Computed values

According to HSE06 hybrid DFT, trigonal YLaO3 (space group P3m1, No. 156) has a calculated minimum direct energy gap of 6.008 eV.
At the HSE06@PBE level, MgSnO2 (space group Imma) (+1.5% uniaxial strain along [010], other dimensions held) shows a calculated minimum direct energy gap of 2.648 eV.
According to HSE06@PBE, tetragonal ZnGeO2 (space group P4mm, No. 99) has a calculated minimum direct energy gap of 2.055 eV.
At the PBE+D3(BJ) level, antifluorite Rb2S (at a pressure of 1 GPa) shows a calculated minimum direct energy gap of 2.651 eV.
At the HSE06 hybrid DFT level, InAl2P3 (space group P3m1) (at 6 GPa) shows a calculated minimum direct energy gap of 2.930 eV.
At the r²SCAN+D3(BJ) level, rhombohedral La2GeI2 (space group R-3m, No. 166) shows a calculated minimum direct energy gap of 0.627 eV.
At the HSE06@PBE level, orthorhombic Ga2InN3 (space group Cmc2_1, No. 36) (-1.5% axial strain in the [100] direction) shows a calculated minimum direct energy gap of 1.930 eV.
According to PBE0@PBE, trigonal GeBiSb3Te7 (space group P3m1, No. 156) (biaxially strained by +1.5% in the (0001) plane, cell otherwise fixed) (remark: doubtful: the step to a band edge, which was taken from another method's bands, may not hold here) has a calculated minimum direct energy gap of 1.106 eV.
At the HSE06 hybrid DFT level, monoclinic ScSbSeTe2 (space group Cm, No. 8) shows a calculated minimum direct energy gap of 0.784 eV.
At the RPBE level, tetragonal Ti2CaBaO6 (space group P4/mmm, No. 123) ([110], [001] shear strain component = +5.4%) shows a calculated minimum direct energy gap of 2.048 eV.
According to mBJ, orthorhombic Ti2LaKO6 (space group Amm2, No. 38) has a calculated minimum direct energy gap of 3.366 eV.
According to r²SCAN0, Li2BiNbO6 (space group Amm2) has a calculated minimum direct energy gap of 2.985 eV.
According to PBE+D3, monoclinic SnSSe (space group P2/m, No. 10) (+1% axial strain in the [001] direction) has a calculated minimum direct energy gap of 0.981 eV.
At the DFT (PBEsol) level, Cd4Be2S3Se3 (space group P3m1) shows a calculated minimum direct energy gap of 0.953 eV.
According to DFT-LDA, rhombohedral PbGeCl2I2 (space group R-3m, No. 166) has a calculated minimum direct energy gap of 1.113 eV.
At the DFT (PBEsol) level, rhombohedral AlYO3 (space group R32, No. 155) (ε_biax = -1% in the (0001) plane) shows a calculated minimum direct energy gap of 4.552 eV.
At the DFT (PBE) level, CdS (space group P63/mmc) shows a calculated minimum direct energy gap of 0.492 eV. As measured, CdS (wurtzite, P63mc) has a band gap of 2.42 eV (at Γ).
At the HSE06@PBE level, monoclinic Br2Cl3F3 (space group Cm, No. 8) (ε_biax = +0.75% in the (001) plane) shows a calculated minimum direct energy gap of 3.165 eV.
At the HSE06@PBE level, an atomically thin sheet of ordered W0.5Mo0.5O3 (uniaxial strain of +2% in the sheet plane, transverse to the shortest primitive vector, no Poisson relaxation) shows a calculated minimum direct energy gap of 4.280 eV.
According to HSE06 hybrid DFT, zinc-blende Si0.5Ge0.5 (+1% axial strain in the [111] direction) has a calculated minimum direct energy gap of 2.447 eV.
At the PBE0 level, monoclinic HfSiO4 (space group C2, No. 5) shows a calculated minimum direct energy gap of 6.925 eV.
At the HSE06@PBE level, beta-quartz SiO2 (ε_biax = -3% in the (10-10) plane) shows a calculated minimum direct energy gap of 7.732 eV. In experiments on unstrained SiO2 (P42/mnm), the optical gap is 8.75 eV (single crystal, 290 K, optical absorption threshold).
At the GW (G0W0@PBEsol) level, cubic ordered Ga0.25Al0.75N (space group P-43m, No. 215) ([001], [110] shear strain component = +1.8%) shows a calculated minimum direct energy gap of 4.726 eV. Experimentally, Ga0.25Al0.75N (alloy, P63mc) has a band gap of 5.2 eV (film, doped, 295 K, photoluminescence).
At the HSE03 level, tetragonal TiO2 (space group P4_2/nmc, No. 137) (using the ZrO2 cell parameters) shows a calculated minimum direct energy gap of 3.171 eV. Measurements on unstrained TiO2 (anatase, I41/amd) find a smallest direct gap of 3.98 eV (experiment quoted from earlier work).